Simulation summary

r²SCAN predicts that the Zn-Cd compound Zn26Cd in C2/m, no. 12 has a cell length a of 13.53 Å, a b-axis lattice constant of 7.807 Å and a lattice parameter c of 9.716 Å. r²SCAN gives the Nb-W-Cr compound NbWCr2 in P4/mmm, no. 123 a cell length a of 4.309 Å and a lattice parameter c of 3.044 Å. r²SCAN predicts that Sc substituting for Nb in D022 niobium trialuminide (11.1% Sc doping) has a cell length a of 3.845 Å, a lattice parameter c of 8.624 Å, an average distance from the dopant site to its 12 nearest neighbors of 2.852 Å and a ΔV_atom/V_atom of 1.085 %. PBEsol gives Ba3LaFe2O9 in P-3m1 a cell length a of 5.674 Å and a lattice parameter c of 7.223 Å. r²SCAN gives the Nb-Mo compound Nb5Mo4 in I4/mmm, no. 139 a cell length a of 9.709 Å, a lattice parameter c of 3.216 Å, a calculated density of 9.293 g/cm^3, an average distance from each atom to its closest neighbor of 2.764 Å and a minimum atomic pair distance r_min of 2.755 Å. PBEsol predicts that Zn substituting for Cr in MgCr2Te4 (magnesium chromium telluride) in I4_1/amd, no. 141 (substituted fraction x = 1/8) has a cell length a of 8.106 Å, a lattice parameter c of 11.51 Å, an average distance from the dopant site to its 6 nearest neighbors of 2.796 Å and a ΔV_atom/V_atom of 0.290 %. r²SCAN predicts that Si substituting for Bi (8-fold site) in RuBi2O6 (ruthenium bismuth oxide) in C2/m, no. 12 (substituted fraction x = 1/8) has a cell length a of 16.18 Å, a b-axis lattice constant of 3.763 Å, a lattice parameter c of 8.191 Å and a ΔV_atom/V_atom of 2.982 %. r²SCAN gives Au4In2Sb (gold indium antimonide) in P2_1/m, no. 11 a cell length a of 6.506 Å, a b-axis lattice constant of 5.599 Å and a lattice parameter c of 8.695 Å. r²SCAN gives the Sc-Cu compound Sc3Cu in Immm, no. 71 a cell length a of 3.372 Å, a b-axis lattice constant of 4.827 Å and a lattice parameter c of 10.22 Å. r²SCAN gives Sn3SiC2 in P1, no. 1 a cell length a of 3.764 Å, a b-axis lattice constant of 5.573 Å, a lattice parameter c of 6.441 Å, a calculated density of 5.830 g/cm^3, an average distance from each atom to its closest neighbor of 1.965 Å and a mean nearest-neighbour distance of Sn of 2.290 Å. r²SCAN gives Ge substituting for Ga (4-fold site) in Ba-Au-Ag-Ga compound Ba2Au4AgGa3 in P-4m2, no. 115 (substituted fraction x = 1/12) a cell length a of 4.748 Å, a lattice parameter c of 10.33 Å, an average distance from the dopant site to its 4 nearest neighbors of 2.739 Å and a ΔV_atom/V_atom of -0.137 %. HSE06 predicts that As substituting for S in Rb2Cu2STe in Amm2 (1 in 6) has a cell length a of 5.229 Å, a b-axis lattice constant of 5.308 Å, a lattice parameter c of 15.49 Å, an average distance from the dopant site to its 2 nearest neighbors of 2.286 Å and a ΔV_atom/V_atom of 0.925 %. r²SCAN predicts that Nb substituting for Ta (site 3 of 3) in HfTa3C3 in R3m (1 in 12) has a cell length a of 3.161 Å, a lattice parameter c of 30.80 Å, an average distance from the dopant site to its 3 nearest neighbors of 2.197 Å and a ΔV_atom/V_atom of 0.112 %. r²SCAN predicts that P substituting for N in Zr2N2S in P-3m1 (1 in 12) has a cell length a of 3.675 Å, a lattice parameter c of 6.485 Å, an average distance from the dopant site to its 4 nearest neighbors of 2.437 Å and a ΔV_atom/V_atom of 3.875 %. r²SCAN gives the Mg-Pt-Pd compound MgPtPd4 in Cmmm, no. 65 a cell length a of 3.921 Å, a b-axis lattice constant of 11.71 Å, a lattice parameter c of 3.936 Å, a calculated density of 11.86 g/cm^3, an average distance from each atom to its closest neighbor of 2.753 Å and a minimum atomic pair distance r_min of 2.748 Å. r²SCAN gives the Rh-Pt-Al compound Rh5PtAl6 in C2/m, no. 12 a cell length a of 4.143 Å, a b-axis lattice constant of 12.42 Å and a lattice parameter c of 6.258 Å. r2SCAN+rVV10 gives Mn substituting for Mo in alpha-molybdenum trioxide in Pnma, no. 62 (25% Mn doping) a cell length a of 13.40 Å, a b-axis lattice constant of 3.644 Å, a lattice parameter c of 3.953 Å, an average distance from the dopant site to its 4 nearest neighbors of 1.730 Å and a ΔV_atom/V_atom of -2.437 %. PBEsol predicts that lithium manganese phosphate in Cmcm, no. 63 (remark: not the ground state) has a cell length a of 5.570 Å, a b-axis lattice constant of 8.340 Å and a lattice parameter c of 6.234 Å. HSE06 predicts that Sr substituting for Ba in BaSn3O4 (barium tin oxide) in P-62c, no. 190 (25% Sr doping) has a cell length a of 7.662 Å, a lattice parameter c of 6.054 Å, an average distance from the dopant site to its 8 nearest neighbors of 2.807 Å and a ΔV_atom/V_atom of -1.544 %. r²SCAN predicts that Al substituting for Zn (site 1 of 3) in Cd3Zn3STe5 in P1 (1 in 6) has a cell length a of 4.433 Å, a b-axis lattice constant of 7.208 Å, a lattice parameter c of 11.62 Å, an average distance from the dopant site to its 4 nearest neighbors of 2.664 Å and a ΔV_atom/V_atom of 1.232 %. PBEsol gives Si substituting for Fe (next to 8 Fe) in D03 Fe3Ga (8.33% Si doping) a cell length a of 5.646 Å, an average distance from the dopant site to its 8 nearest neighbors of 2.398 Å and a ΔV_atom/V_atom of -1.069 %. r²SCAN predicts that In substituting for Ge (next to 3 Ir and 6 Mg) in MgIrGe in P-62m (1 in 9) has a cell length a of 6.671 Å, a lattice parameter c of 3.769 Å, an average distance from the dopant site to its 9 nearest neighbors of 2.776 Å and a ΔV_atom/V_atom of 1.579 %. r²SCAN gives huntite-type LaFe3B4O12 (remark: not the ground state) a cell length a of 9.647 Å and a lattice parameter c of 7.657 Å. Experimentally, LaFe3B4O12 (R32) has a = 9.592, c = 7.597 Å (diffraction). r²SCAN gives La4AuBr5 (lanthanum gold bromide) in C2/m, no. 12 a cell length a of 19.06 Å, a b-axis lattice constant of 4.233 Å, a lattice parameter c of 8.964 Å, a calculated density of 5.463 g/cm^3, an average distance from each atom to its closest neighbor of 3.053 Å and a cell angle beta (conventional cell) of 104.4 deg. r²SCAN gives Bi substituting for Mg in orthorhombic MgGeN2 in Pna21 (25% Bi) a cell length a of 5.623 Å, a b-axis lattice constant of 6.803 Å, a lattice parameter c of 5.320 Å, an average distance from the dopant site to its 4 nearest neighbors of 2.434 Å and a ΔV_atom/V_atom of 8.345 %. PBEsol gives Li substituting for Ni (6-fold site) in Ni2Mo3O8 (nickel molybdenum oxide) in P6_3mc, no. 186 (substituted fraction x = 1/4) (remark: doubtful: the cells may differ in a second way, such as a distortion that only some of them made, so their differences needn't come from the stated change) a cell length a of 5.716 Å, a lattice parameter c of 10.27 Å, an average distance from the dopant site to its 6 nearest neighbors of 2.227 Å and a ΔV_atom/V_atom of 5.213 %. r²SCAN predicts that PbSnTe2 in P4/mmm has a cell length a of 4.565 Å, a lattice parameter c of 6.456 Å, a calculated density of 7.172 g/cm^3, an average distance from each atom to its closest neighbor of 3.228 Å and an average bond length from Te to its 6 closest atoms of 3.228 Å. r²SCAN predicts that Pd substituting for Cu in IrRhCuSi (iridium rhodium copper silicide) in F-43m, no. 216 (substituted fraction x = 1/8) has a cell length a of 5.884 Å, an average distance from the dopant site to its 8 nearest neighbors of 2.612 Å and a ΔV_atom/V_atom of 1.225 %. r²SCAN predicts that Pb substituting for Na in Na2ThAg2Se4 (sodium thorium silver selenide) in C2/m, no. 12 (substituted fraction x = 1/8) has a cell length a of 15.49 Å, a b-axis lattice constant of 4.245 Å, a lattice parameter c of 7.860 Å, an average distance from the dopant site to its 6 nearest neighbors of 3.175 Å and a ΔV_atom/V_atom of 0.535 %. r²SCAN predicts that the Y-Pd-Ga compound Y2Pd2Ga3 in C2/m, no. 12 has a cell length a of 10.01 Å, a b-axis lattice constant of 4.361 Å and a lattice parameter c of 6.619 Å. r²SCAN gives Ag substituting for Sn in SnZrCl6 (tin zirconium chloride) in R-3, no. 148 (substituted fraction x = 1/4) a cell length a of 6.475 Å, a lattice parameter c of 17.90 Å, an average distance from the dopant site to its 6 nearest neighbors of 2.749 Å and a ΔV_atom/V_atom of -3.419 %. r²SCAN gives CuHg2BSe4 in C2, no. 5 a cell length a of 8.174 Å, a b-axis lattice constant of 10.77 Å, a lattice parameter c of 5.780 Å, a calculated density of 7.302 g/cm^3, an average distance from each atom to its closest neighbor of 2.277 Å and an average bond length from Hg to its 4 closest atoms of 2.700 Å.